With PBEsol, we obtain for the zinc gallium aluminum oxide Zn2GaAl3O8 [R-3m] a theoretical smallest direct gap of 3.545 eV.
With revPBE, we obtain for Fe [Fm-3m] (remark: doubtful) a density of states within about 0.2 eV of the Fermi level of 1.718 states/eV per atom, a mean Fermi velocity of 3.560 10⁵ m/s, a shear modulus (Hill average) of 175.5 GPa, a Young's modulus (Hill average) of 436.3 GPa, an elastic constant C11 of 422.0 GPa and an elastic constant C12 of 213.1 GPa. In the lab, Fe (α, Im-3m) shows a shear modulus of 82 GPa (293 K) and a Young's modulus of 200 GPa.
With r2SCAN, we obtain for Sr2SbPO6 [Fm-3m] a volume of 12.3 Å³ per atom.
With HSEsol, we obtain for YTaO4 [P-4m2] a theoretical band gap of 3.85 eV. Experimentally, YTaO4 (P2/c) has an optical gap of 5.1 eV (at an unstated temperature, from absorption and luminescence, on a powder).